Compound & Space group & measured & Method & Remark & Calculated E$_g$ [eV] \\
\hline
germanium phosphide & P$\bar{3}$m1 & GeP (C2/m): band gap 0.9 eV & HSE06 & - & 0.36 \\
C$_{12}$H$_{20}$Cl$_2$N$_2$O$_2$Pd & P2$_1$ & - & r²SCAN+rVV10 & - & 2.53 \\
Cs2IrS2 & Immm & - & HSE06 & - & 0.00 \\
Sr2CaAl2As4 & C2/m & - & HSE06 & - & 0.77 \\
wolframite-type scandium tantalate & - & - & HSE06 & - & 5.83 \\
YScAs$_2$ & P4/mmm & - & r2SCAN & - & 0.00 \\
CsEr$_5$S$_8$ & C2/m & - & HSE06 & 4f levels left out & 3.01 \\
TlCuMnCl$_5$ & C2/c & - & HSE06 & - & 1.16 \\
kröhnkite-type Na$_2$Fe(SO$_4$)$_2$·2H$_2$O & - & - & HSE06 & - & 4.32 \\
silver titanium phosphate & R$\bar{3}$c & - & GW (G0W0@r²SCAN) & - & 4.53 \\
Ca5PuTe6 & C2/m & - & HSE06 & - & 0.24 \\
RbSn$_2$Br$_5$ & I4/mcm & band gap 3.08 eV (powder, diffuse reflectance) & HSE06 & - & 3.02 \\
LaYMgAg & F$\bar{4}$3m & - & r2SCAN & - & 0.00 \\
Rb3TaF7 & Cm & - & HSE06 & - & 1.87 \\
SiSCl & P$\bar{1}$ & - & HSE06 & - & 3.39 \\
Ba2AmTaO6 & R-3 & - & HSE06 & - & 3.04 \\